{"formula": "rock-salt scandium mononitride", "experimental value": "bulk modulus = 221 GPa (powder, synchrotron XRD in a diamond anvil cell to 53.9 GPa)", "xc": "PBEsol", "bulk modulus [GPa]": 214}
{"formula": "β-cristobalite silicon dioxide", "sg": "I-42d, #122", "case": "biaxially strained by +1.5% in the (001) plane", "experimental value": "unstrained SiO2 (amorphous): bulk modulus = 38 GPa (293 K)", "xc": "PBEsol", "bulk modulus [GPa]": 22}
{"formula": "wurtzite ZnS", "sg": "P63mc", "case": "at 4 GPa", "experimental value": "ZnS (P63mc) at ambient pressure: bulk modulus = 76 GPa (single crystal)", "xc": "PBEsol", "bulk modulus [GPa]": 97}
{"formula": "TiCuAl", "sg": "I4mm, #107", "xc": "PBEsol", "bulk modulus [GPa]": 133}
{"formula": "Ti3RuOs2", "sg": "P-3m1", "xc": "LDA", "bulk modulus [GPa]": 271}
{"formula": "BeHfSi", "sg": "P6_3/mmc, #194", "xc": "PBEsol", "bulk modulus [GPa]": 155}
{"formula": "V", "sg": "Im-3m", "experimental value": "bulk modulus = 158 GPa", "xc": "PBEsol", "bulk modulus [GPa]": 198}
{"formula": "Li3Ca", "sg": "Pm-3m", "xc": "PBEsol", "bulk modulus [GPa]": 15}